Simulation summary

PET-OMAD-S (machine-learned potential) run on ordered Cd0.25Hg0.25Zn0.5Se in P3m1, applied [11-20]–[1-100] shear of +6.75% (remark: without LO-TO splitting) finished: highest phonon wavenumber at q = 0 (without LO–TO splitting) = 223 cm⁻¹
r²SCAN-L run on BiZr2Sb in R3m finished: N(E) within ~0.2 eV of EF = 0.330 states/eV per atom, average electron speed at the Fermi level = 2.734 10⁵ m/s
PBEsol run on ordered Mg0.4Hg0.6O in I4/mmm finished: lowest optical phonon frequency at Γ (imaginary shown as negative) = -53.43 cm⁻¹
r²SCAN run on Sr3STe2 in I4/mmm (remark: doubtful) finished: conduction-band effective mass = 0.37 m0
SG4 run on Cd2Zn2S3Te in R3m, -3% biaxial strain in the (0001) plane, other dimensions held finished: strain energy = 19.43 meV/atom, direction-averaged in-plane stress σip (positive for tension) = -4.375 GPa
r²SCAN run on CoNiSi2 in P21, cell parameters taken from IrCoSi2 finished: N(E) within ~0.2 eV of EF = 0.447 states/eV per atom
HSE06 run on Al4In2P3Sb3 in P3m1 finished: calculated Eg = 1.06 eV
SevenNet-0 (machine-learned potential) run on ScNbO4 in Pnc2 (remark: without LO-TO splitting) finished: highest phonon wavenumber at q = 0 (without LO–TO splitting) = 795 cm⁻¹
LAK run on cubic AlAs, uniaxial strain ε = +1.5% along [110] finished: average volume per atom = 23.7 Å³/atom; vs observed: unstrained AlAs (F-43m): volume = 22.67 Å³/atom (diffraction)
SCAN run on ordered Mg0.25Cd0.75 in Pm-3m, cell parameters taken from MgIn3 finished: N(E) within ~0.2 eV of EF = 0.393 states/eV per atom, average electron speed at the Fermi level = 12.81 10⁵ m/s
BLYP run on NiSc2Mg2 in Fmmm (remark: doubtful: the k-mesh, or the interpolation on it, may be too coarse) finished: average volume per atom = 21.0 Å³/atom
PET-MAD-S 1.6+D3(BJ) (machine-learned potential) run on AuInS2 in R-3m, -1% uniaxial strain along [0001] finished: strain energy = 1.524 meV/atom, applied uniaxial stress (σ > 0 for tension) = -2.071 GPa
MS-B86bl run on In3GaSe4 in R3m finished: conduction-band effective mass = 0.12 m0
PBEsol run on ZrSnCl6 in R-3, uniaxial strain ε = +1.6% along [0001] finished: average volume per atom = 27.4 Å³/atom
PET-MAD-S 1.6 (machine-learned potential) run on ordered K0.5Rb0.5F2 in Cmmm (remark: doubtful: the cell and its end members may not have kept one structure) finished: mixing enthalpy with respect to I4/mmm RbF2 and I4/mmm KF2 = 9.569 meV/atom
PET-MAD-S 1.6 (machine-learned potential) run on TiSiC2 in P3m1 (remark: without LO-TO splitting) finished: highest phonon wavenumber at q = 0 (without LO–TO splitting) = 788 cm⁻¹
r²SCAN run on PbAuZr in P-6m2 finished: calculated density = 12.52 g/cm^3, mean nearest-neighbour (NN) spacing = 2.888 Å, lattice constant a = 4.753 Å, c = 6.718 Å, average distance from the Pb site to its 3 nearest neighbors = 2.769 Å
PBEsol+D3(BJ) run on AgSrO2 in P4/mmm finished: formation energy from the elements = -1.61 eV per atom
HSE06 run on ordered Ga0.75Al0.25N in R3m finished: average volume per atom = 11.1 Å³/atom
Stillinger-Weber (force field) run on Cd6Se3TeS2 in P31m finished: Voigt–Reuss–Hill shear modulus = 31.79 GPa, Hill-averaged Young's modulus = 79.69 GPa, Γ-point frequency of the computational cell's topmost phonon branch = 356.4 cm⁻¹, mixing enthalpy with respect to P3m1 Cd2SeTe and P3m1 Cd2SeS = -1.950 meV/atom, Poisson's ratio νH in the Hill approximation = 0.254, longitudinal acoustic velocity (polycrystalline average) = 4.175 km/s
PBEsol run on VTa3N2 in P3m1 finished: formation energy from the elements = -0.94 eV per atom
r²SCAN run on ordered K0.25Na0.25Li0.5BeP in C2/m finished: calculated minimum direct energy gap = 1.818 eV
PBEsol run on ordered Mg0.5Hg0.5Te0.25Se0.75 in Cm finished: speed of sound (shear waves, polycrystal) = 1.538 km/s, θD from elastic constants = 168.0 K
r²SCAN run on Nb3W4 in I4/mmm finished: calculated Eg = 0.00 eV
r²SCAN run on Sn2CuAu2Co in Immm (remark: not the ground state; doubtful; without LO-TO splitting) finished: highest phonon wavenumber at q = 0 (without LO–TO splitting) = 189 cm⁻¹
PBEsol run on Fe2RuIrSr2Ge4 in C222 finished: bulk elastic modulus = 93 GPa
HSE06 run on ZrCaSb2 in R3m finished: lowest optical phonon frequency at Γ (imaginary shown as negative) = 112.7 cm⁻¹
PBEsol run on CuIn7Au4 in P-43m finished: formation energy from the elements = -0.16 eV per atom
rMS-RPBEl run on calcium ferrite-type In2SrO4 finished: calculated Eg = 2.31 eV; vs observed: band gap = 3.6 eV (tunnel structure)
HSE06+D3(BJ) run on NbOCl2Br in C2/m, at 8 GPa finished: calculated minimum direct energy gap = 2.879 eV
RPA@r²SCAN run on ZnCN2 in I-4m2 finished: formation energy from the elements = -0.06 eV per atom
r²SCAN run on CuCdScS3 in Cm finished: average volume per atom = 22.3 Å³/atom